Simulation summary

Compound	Symmetry	System	Method	Remark	Result	measured
Ca2 Cr1 N3	P-1	Mg_Ca (site 1 of 2), 1 of 12 replaced	r2SCAN meta-GGA	-	a 5.519 Å; b-axis length 5.693 Å; c 6.275 Å; average of the 6 shortest interatomic distances from the doping site 2.410 Å; relative change in mean atomic volume -1.435 %	-
Cs2Mn3Te4	Ibam	-	r2SCAN meta-GGA	not the ground state	a 6.631 Å; b-axis length 13.02 Å; c 15.57 Å	a = 6.454, b = 12.752, c = 15.387 Å (108 K, diffraction, on the paper's own axes)
Pd7Sn	Fm-3m	Pb substituting for Sn, 1 in 4	r2SCAN meta-GGA	-	a 7.937 Å; average of the 12 shortest interatomic distances from the doping site 2.839 Å; relative change in mean atomic volume 0.667 %	-
Br1 Nd1 O1	P4/nmm	-	rev-vdW-DF2	-	a 4.017 Å; c 7.443 Å; D_calc 6.639 g/cm³; mean nearest-neighbour distance 2.618 Å; average distance from Br to its 17 nearest neighbors 3.521 Å	a = 4.017, c = 7.619 Å (diffraction)